## ZrSi2O6 (C222), at 3 GPa
r2SCAN results
atomic volume: 16.6 Å^3/atom

## KLiSe (P4/nmm)
r2SCAN+D3(BJ) results
remark: without LO-TO splitting
highest optical phonon frequency at Γ: 382 cm-1

## Zn5Mg3SSe7 (Pm), -1.5% isotropic strain within the (010) plane
PBE results
atomic volume: 23.9 Å^3/atom

## thallium indium gallium fluoride Tl2InGaF6 (Fm-3m)
PBEsol results
a: 8.877 angstrom
density: 6.715 g/cm3
mean nearest-neighbour distance: 2.232 angstrom

## SnGeSi2O8 (Immm)
r2SCAN results
theoretical E_g (direct): 3.344 eV

## lanthanum scandium germanide La3ScGe3 (P-6m2), at 3 GPa
LDA results
remark: doubtful
DOS within ~0.2 eV of E_F: 0.488 states/eV per atom

## barium bismuth telluride BaBi2Te4, 2D sheet
HSE03 results
EA: 4.46 eV

## cesium tin lead chloride Cs2SnPbCl6 (P4/mmm)
LDA results
Debye temperature (elastic): 175.2 K

## titanium(IV) selenide (TiSe2), 2D sheet, isotropic in-plane strain of +1%
r2SCAN results
DOS within ~0.2 eV of E_F: 0.147 states/eV per atom
energy relative to the unstrained structure: 1.359 meV atom⁻¹
average in-plane stress (tensile positive): 0.844 N/m

## WAl2 intermetallic (Fm-3m), lattice parameters set to TaAl2 values
r2SCAN results
mean nearest-neighbour distance: 2.700 angstrom
mean W-site bond distance (CN = 8): 2.700 angstrom

## wolframite-type MgWO4 (P2/c)
HSE06@PBE results
theoretical E_g (direct): 5.232 eV
observed: band gap = 4.06 eV (wolframite, monoclinic)

## breithauptite (nickel monoantimonide)
rSCAN results
theoretical band gap: 0.00 eV

## HfGeO4 (Pmmm), at 5 GPa
r2SCAN results
conduction-band effective mass: 0.32 m₀

## WHfO4 (Cmmm), at 8 GPa
PBEsol results
a: 6.710 angstrom
unit cell dimension b: 6.873 angstrom
lattice constant c: 2.994 angstrom
density: 10.26 g/cm3
mean nearest-neighbour distance: 2.005 angstrom

## lanthanum iron sulfide LaFeS3 (Pm-3m)
LDA results
theoretical band gap: 0.00 eV

## RuNi2Ga intermetallic (Fm-3m)
PBEsol results
remark: doubtful
density: 9.936 g/cm3

## hafnium niobium vanadium oxide HfNbV2O8 (P2)
HSE03 results
magnetization M: 0.25 μB per atom

## praseodymium dysprosium chromium sulfide PrDy2CrS6 (Cmc21)
PBE results
atomic volume: 23.7 Å^3/atom

## Pb2TiSnO6 (I4/m), +1% biaxial strain in the (110) plane
LDA results
lattice constant c: 8.093 angstrom
density: 8.940 g/cm3
mean nearest-neighbour distance: 2.088 angstrom
shortest O–neighbor distance in the first coordination shell: 1.929 angstrom
distance from oxygen to the furthest atom in its first coordination sphere: 2.073 angstrom
ε_⊥ (normal to the (110) plane): -0.781 %

## cadmium mercury selenide CdHgSe2 (R3m)
LDA results
atomic volume: 27.5 Å^3/atom

## AlGa3B2N6 (Amm2), at 1 GPa
rev-vdW-DF2 results
atomic volume: 12.2 Å^3/atom

## Li2MnCoP2 (P-4m2)
MACE-MPA-0 (machine-learned potential) results
lowest Γ-point phonon frequency excluding acoustic modes (imaginary reported as negative): 176.8 cm-1

## SiGeO4 (Cmmm)
PBEsol results
remark: without LO-TO splitting
highest optical phonon frequency at Γ: 872 cm-1

## VSe2, sheet, -0.5% uniaxial strain along a shortest lattice vector
PET-OMat-S (machine-learned potential) results
remark: not the ground state
energy relative to the unstrained structure: 0.146 meV atom⁻¹
uniaxial stress (tension positive): -0.289 N/m